Calculated properties

At the mBEEF level, the Co3 Ru2 (100) surface [C2/m, monoclinic] (t_film = 3.6 Å) shows a work function of 4.68 eV. According to WC, the As1 Au1 N2 V4 (11-20) surface [P-6m2, hexagonal] (t_film = 6.0 Å) has a work function of 4.10 eV. According to LDA, the Sc3 Se1 Te1 (010) surface [P2_1/m, monoclinic] (t_film = 7.8 Å) has a work function of 3.13 eV. At the r²SCAN+rVV10 level, the Hf2 Ni2 Sn1 (100) surface [P4_2/mnm, tetragonal] (t_film = 3.5 Å) shows a work function of 3.95 eV. At the GGA-PBEsol level, the C1 Y2 (001) surface [Fd-3m, cubic] (t_film = 10.2 Å) shows a work function of 2.91 eV. Experimentally, C1 Y2 (R-3m) has a work function of 2.9 eV (polycrystal, photoelectron spectroscopy). According to HSEsol, the (010) surface of MgIn2 [Cm] (10.0 Å film) has a work function of 3.77 eV. According to GGA-PBEsol, the In1 Ni2 U2 (100) surface [P4/mbm, tetragonal] (t_film = 7.4 Å) has a work function of 3.21 eV. At the r²SCAN level, the Pt3 Si6 Ti1 (11-20) surface [P3m1, trigonal] (t_film = 5.7 Å) shows a work function of 4.64 eV. At the GGA-PBEsol level, the Nb3 Ru5 Ti2 (100) surface [C2/m, monoclinic] (t_film = 6.5 Å) shows a work function of 3.96 eV. According to GGA-PBEsol, the Cu1 Ge1 Si1 Ti1 (100) surface [P4/nmm, tetragonal] (t_film = 9.0 Å) has a work function of 4.61 eV. At the GGA-PBEsol level, the Co1 Ni3 (10-10) surface [R-3m, rhombohedral] (t_film = 4.2 Å) shows a work function of 4.89 eV. At the LDA level, the Ag6 Ba1 Sr2 (10-10) surface [P6/mmm, hexagonal] (t_film = 21.4 Å) shows a work function of 3.17 eV.